Calculated properties

WO3 in No. 227 was studied in r2SCAN, where its heat of formation equals -2.26 eV/atom. As measured, WO3 (yellow, P21/c) has a formation enthalpy of -840 kJ/mol (298 K).
Within r2SCAN, harmonic, BaO in P63/mmc is found to have a min ω_opt(Γ) (r2SCAN, < 0 if imaginary) of 78 cm⁻¹, a maximum Γ-point phonon frequency ω_max (r²SCAN, no non-analytic term correction) of 252 cm⁻¹, a lowest cell-doubling phonon frequency (r2SCAN, negative if imaginary) of 32 cm⁻¹, a largest imaginary phonon frequency (r2SCAN, given as negative, 0 if none) of 0 cm⁻¹, a r²SCAN maximum phonon frequency ω_max of 424 cm⁻¹ and an avg. phonon freq. (DFT, r2SCAN) of 175 cm⁻¹. In experiments on BaO (Fm-3m), the highest zone-centre phonon is 146 cm⁻¹ (infrared TO mode).
AlPd2Li in No. 225 was studied in r2SCAN, where its cell volume per atom equals 13.4 Å³ per atom.
Within r2SCAN, NiCa2LiN2 in No. 47 is found to have a theoretical density of 3.18 g/cm^3, an energy above the convex hull of competing phases of -6 meV/atom, a cohesive energy Ec of 4.10 eV/atom and a DOS at EF of 0.20 per eV per atom.